r2SCAN predicts that W₄Se₅Te₃ [No. 156] has a calculated minimum direct band gap of 1.003 eV.
r2SCAN predicts that Ta₂WMo₂ [No. 12] (+1.5% biaxial strain in the (001) plane) has a calculated E_gap of 0.00 eV.
AM05 gives cubic RbPbI₃ [No. 221] a lowest zone-center optical phonon frequency (negative if imaginary) of -30.49 cm-1.
PBE predicts that Pt₅InP [No. 123] (-1% biaxial strain in the (110) plane) has a unit-cell parameter a of 3.991 Å, a unit-cell edge length c of 7.006 Å, a calculated density of 16.69 g/cm^3, a nearest-neighbor distance averaged over all atoms of 2.548 Å, a smallest first-neighbour distance of indium of 2.797 Å and a maximum distance from In to its first-shell neighbors of 2.886 Å. In the lab, unstrained Pt5InP (P4/mmm) shows a = 3.95, c = 6.981 Å (powder, Rietveld refinement).
PBEsol gives HfZr₇N₈ [No. 12] a unit-cell parameter a of 11.12 Å, a lattice parameter b of 6.432 Å, a unit-cell edge length c of 5.571 Å, a calculated density of 8.207 g/cm^3, a nearest-neighbor distance averaged over all atoms of 2.257 Å and a conventional-cell β of 109.4 degrees.
rSCAN gives BaTl₂ [No. 194] (+1.5% biaxial strain in the (0001) plane) a calculated E_gap of 0.00 eV.
PBEsol gives In2HfGeO7 [Cm] a mean distance between the germanium site and the 4 closest atoms of 1.767 Å.
PBEsol gives PdCd₃ [No. 221] (-1.5% uniaxial strain along [001]) a lowest zone-center optical phonon frequency (negative if imaginary) of 91.06 cm-1.
PBE predicts that CsSrF3 [R-3c] has an E_f of -3.42 eV per atom.
PBE gives Y₄AsO₄Cl [No. 10] (+1% uniaxial strain along [010]) a V/N of 17.4 Å^3/atom.
PBE gives AgCo₂ [No. 164] a C12 of 111.4 GPa, a C13 of 77.91 GPa, a C33 of 238.0 GPa, a C44 of 44.42 GPa, a largest atomic spin magnetic moment of 1.721 μB and a VRH Poisson's ratio of 0.312.
PBE gives K₃GaSe₃ [No. 14] (-4.5% biaxial strain in the (010) plane) an electron band mass of 0.30 m_e.
PBEsol predicts that LiTiWO5 [Amm2] (+1.5% uniaxial strain along [001], other dimensions held) (remark: doubtful) has a DOS within ~0.4 eV of EF of 0.299 states/eV per atom.
r2SCAN gives a freestanding sheet of ZrNCl a conduction band minimum below the vacuum level of 4.46 eV.
SevenNet-0 (machine-learned potential) gives Li₄FeF₇ [No. 216] a Voigt–Reuss–Hill shear modulus of 13.53 GPa, an aggregate Young's modulus Y (VRH) of 37.04 GPa, a C11 of 55.90 GPa, a C12 of 42.66 GPa, a C44 of 21.75 GPa and a VRH Poisson's ratio of 0.369.
PBEsol gives Ca₂H₃AsO₆ [No. 189] (remark: doubtful: the cell is unstable against strain in DFT) a B0 of 65 GPa.